{"formula": "LaCrSb3", "sg": "Pbcm, #57", "measured": "saturation moment per atom = 0.32 μB (orthorhombic Pbcm, single crystal, 2 K, magnetometry)", "xc": "PBE", "magnetization M [Bohr magnetons per atom]": 0.48}
{"formula": "Pb2ZrTiO6", "sg": "P4/mmm", "case": "at 4.5 GPa", "xc": "WC", "reciprocal of the direction-averaged inverse hole effective mass [mₑ]": 0.417}
{"formula": "SnHgBi4Te8", "case": "nanosheet", "xc": "r2SCAN", "remark": "doubtful", "reciprocal of the direction-averaged inverse hole effective mass [mₑ]": 0.298}
{"formula": "NaCuO", "sg": "I4/mmm, #139", "xc": "BLYP+U", "theoretical smallest valence-to-conduction band gap at the same k-point [eV]": 1.859}